DFT results

Al2Cu [P-3m1] (+4.5% biaxial strain in the (11-20) plane, other dimensions held) was studied in DFT (PBEsol), where its computed energy gap equals 0.00 eV. When unstrained Al2Cu (Al2Cu type, I4/mcm) is measured, the band gap is 0 eV (a metal, no gap).
Within AM05, a freestanding sheet of platinum ditelluride is found to have a computed energy gap of 0.81 eV.
Within hybrid DFT (HSE06), Ge₃SSeTe [P3m1] (remark: doubtful: the step to a band edge, which was taken from another method's bands, may not hold here) is found to have a computed energy gap of 0.63 eV.
Within hybrid DFT (HSE06), red copper oxide [Pn3̄m] is found to have a computed energy gap of 2.08 eV. In the lab, Cu2O (Pn-3m) shows a band gap of 2.17 eV (cuprite).
Within DFT (LDA), LaThW₂B₈ (lanthanum thorium tungsten boride) [Amm2] is found to have a computed energy gap of 0.00 eV.
TiSi₃O₈ [Cmmm] (with the lattice vectors of SnSi₃O₈) was studied in LAK, where its computed energy gap equals 2.24 eV.
ZnGa2S4 [Ama2] was studied in HSE06@PBE, where its computed energy gap equals 2.44 eV.
SiGe₅N₈ [Pm] (+1.5% (010) biaxial strain) was studied in HSE06@PBE, where its computed energy gap equals 3.65 eV.
Within optB88-vdW, TiWTe₄ (titanium tungsten telluride) [P6̄m2] (with the lattice vectors of NbWTe₄) is found to have a computed energy gap of 0.00 eV.
HfGe3O8 [P2] was studied in DFT (PBEsol), where its computed energy gap equals 2.67 eV.
Within DFT (LDA), intermetallic Ag₂Cu₂Al [Immm] (+2.4% (100) biaxial strain) is found to have a computed energy gap of 0.00 eV.
Within HSE06@PBE, GeSiO₄ [Cmmm] (+1.6% (001) biaxial strain) is found to have a computed energy gap of 4.83 eV.
Within DFT (r2SCAN), titanium(III) nitride [P6₃/mmc] is found to have a computed energy gap of 0.00 eV. Measurements on TiN (phase not stated) find a band gap of 0 eV (metallic, no gap).
Cd3WS6 [Fm-3m] was studied in hybrid DFT (HSE06), where its computed energy gap equals 0.00 eV.
Within GW (G₀W₀@PBEsol), CdI2-type hafnium(IV) sulfide (+1% axial strain in the [11̄00] direction) is found to have a computed energy gap of 1.69 eV. In experiments on HfS2 (P-3m1), the band gap is 1.96 eV (n-type).
GeSi₃O₈ [P312] was studied in SCAN, where its computed energy gap equals 5.27 eV.
3C-carborundum (+1.2% axial strain in the [110] direction) was studied in hybrid DFT (HSE06), where its computed energy gap equals 2.39 eV. Experiment gives unstrained SiC (cubic, F-43m) a band gap of 2.39 eV (300 K).
Within PBE0@PBE, InGaN₂ (indium gallium nitride) [Cm] is found to have a computed energy gap of 2.30 eV. Measurements on In0.5Ga0.5N (alloy, wurtzite, P63mc) find a band gap of 1.75 eV (film, 295 K, optical absorption).
A freestanding sheet of SnSb₂Te₄ was studied in DFT (LDA), where its computed energy gap equals 0.54 eV.
Within HSE06@PBE, LaBiAl2O6 [P4/nbm] is found to have a computed energy gap of 4.31 eV.
Within r2SCAN+rVV10, WMo₃S₆Te₂ [Imm2] is found to have a computed energy gap of 0.43 eV.
cristobalite-type BAsO4 [I-4] (+1.5% biaxial strain in the (001) plane) was studied in HSE06@PBE, where its computed energy gap equals 6.31 eV.
TaVO5 [Pm] was studied in DFT (PBE), where its computed energy gap equals 0.83 eV.
GaAl₃N₄ (gallium aluminum nitride) [P4̄3m] (-1% (001) biaxial strain) was studied in revPBE, where its computed energy gap equals 3.45 eV. Experimentally, Al0.75Ga0.25N (alloy, wurtzite, P63mc) has a band gap of 5.25 eV (film, 300 K, deep-UV photoluminescence).
Within DFT (PBEsol), AgPt₂SbO₄ [Immm] is found to have a computed energy gap of 0.00 eV.
GeSi₉ [I4̄m2] (-1.6% axial strain in the [100] direction) was studied in GFN1-xTB (tight binding), where its computed energy gap equals 0.38 eV.
AlGaPSb [Pm] (with the lattice vectors of AlGaPAs) was studied in HSE06@PBE, where its computed energy gap equals 0.72 eV.
stannite-type Cu₂FeGeS₄ (+1.6% axial strain in the [001] direction) was studied in DFT (PBEsol) (remark: not the ground state), where its computed energy gap equals 0.00 eV.
aluminum orthoniobate [P2₁/c] was studied in HSE06@PBE, where its computed energy gap equals 3.55 eV.
face-centered cubic titanium was studied in PW91, where its computed energy gap equals 0.00 eV. Measurements on Ti (hexagonal) find a band gap of 0 eV (a metal, no gap).
NbCo2 [P6422] (at 4.5 GPa) was studied in DFT (LDA), where its computed energy gap equals 0.00 eV. When NbCo2 (MgCu2 type, Fd-3m) at ambient pressure is measured, the band gap is 0 eV (a metal, no gap).
Ta₃Si₅ (tantalum silicide) [P4/mmm] (with the lattice vectors of Ta₃Ge₅) was studied in PW91, where its computed energy gap equals 0.00 eV.